Calculated properties

Cu2HgSiS2Se2 (Fmm2), (1 1 0) facet, 8.3 Å film by PBEsol+D3(BJ) (remark: doubtful: the gap is so narrow that the bands may be crossed or inverted) -> calculated Eg 0.04 eV
WMo2Se4Te2 (Cm), sheet, 2 layers by HSE06+D3(BJ) -> calculated Eg 1.28 eV
Y2FeC2 (C2/m), (0 0 1) facet, 5.6 Å film by HSE12s -> calculated Eg 0.00 eV
MgPb2SnSe4 (Cmmm) by hybrid DFT (HSE06) -> calculated Eg 0.73 eV
InTeS (Cmcm) by HSE12s+SOC -> calculated Eg 0.00 eV
AA-stacked graphite (C), sheet, 4 layers by rMGGAC -> calculated Eg 0.00 eV; vs experimental value: C (graphene, P6/mmm): band gap 0.26 eV (monolayer, film, epitaxial graphene on SiC, substrate-induced gap)
Ta2WS5Se (Cm), sheet, 2 layers by HSE06+D3(BJ) -> calculated Eg 0.00 eV
Au8Al (C2/m), (1 0 0) facet, 17.6 Å film by DFT-PBEsol -> calculated Eg 0.00 eV
GeSb2Te4 (R3m), sheet, 2 layers by DFT (r2SCAN) (remark: doubtful: the gap is so narrow that the bands may be crossed or inverted) -> calculated Eg 0.06 eV
BaCoO2 (P3_121) by DFT (r2SCAN) -> calculated Eg 0.17 eV
AgBiSF2 (Cmcm), (1 1 0) facet, 11.0 Å film by vdW-DF-cx (remark: doubtful: the cells may differ in a second way, such as a distortion that only some of them made, so their differences needn't come from the stated change) -> calculated Eg 2.75 eV
ordered In0.25Ga0.75P0.75As0.25 (R3m), (11-20) facet, 4.0 Å film by hybrid DFT (HSE06) -> calculated Eg 2.51 eV
NbRu3Ge2 (P4/mmm), (1 1 0) facet, 6.3 Å film by hybrid DFT (HSE06) -> calculated Eg 0.00 eV
Nb2IrCo3 (P63/mmc), (10-10) surface, 12.3 Å film by DFT-PBEsol -> calculated Eg 0.00 eV
LiZnCl3 (Cmc2_1) by HSE06+D3(BJ) -> calculated Eg 5.92 eV
MnNi3 (I4/mmm), (1 0 0) facet, 3.5 Å film by DFT (r2SCAN) (remark: not the ground state) -> calculated Eg 0.00 eV; vs experimental value: bulk MnNi3 (ordered fcc, Pm-3m): band gap 0 eV (metallic, no gap)
PBr5 (Pbcm) by HISS+SOC -> calculated Eg 3.03 eV
Ba4SrAu2O8 (I4/mmm) by DFT (r2SCAN) -> calculated Eg 1.53 eV
LaCu2InO4 (P-3m1) by HSE12s+SOC -> calculated Eg 1.79 eV
MgSc2In (C2/m) by WC -> calculated Eg 0.00 eV
La3IrSn3Ge2 (P-62m), (10-10) facet, 6.6 Å film by mBEEF -> calculated Eg 0.00 eV
TaWCN (P-6m2), (11-20) facet, 4.4 Å film by hybrid DFT (HSE06) -> calculated Eg 0.00 eV
Pd2Zn5, (100) film, about 13 Å thick, with Mg for the outermost Zn by hybrid DFT (HSE06) -> calculated Eg 0.00 eV
FePt2, (10-10) film, about 13 Å thick by hybrid DFT (HSE06) -> calculated Eg 0.00 eV
V2Ru, (0001) film, about 13 Å thick ({111} on the underlying cubic axes), with Ta for the outermost V by hybrid DFT (HSE06) -> calculated Eg 0.00 eV
ordered RbMg0.5Zn0.5AuTe2 (C222) by DFT (r2SCAN) -> calculated Eg 2.17 eV
YPdGa2 (Cmcm), (0 1 0) facet, 15.0 Å film by DFT (r2SCAN) -> calculated Eg 0.00 eV
SrMgAgAl2 (Imm2) by DFT-PBEsol -> calculated Eg 0.00 eV
FePt3Ga (C2/c), (1 0 0) facet, 8.7 Å film by hybrid DFT (HSE06) -> calculated Eg 0.00 eV
alpha-Zr2N2S by hybrid DFT (HSE06) -> calculated Eg 1.43 eV; vs experimental value: Zr2N2S (P63/mmc): optical gap 2.9 eV (film, nanostructure, 99 nm, ellipsometry)
LaN2 (Fm-3m) by DFT (LDA) -> calculated Eg 0.00 eV
Fr4HgP2 (C2/m) by optB88-vdW (remark: doubtful: the gap is so narrow that the bands may be crossed or inverted) -> calculated Eg 0.14 eV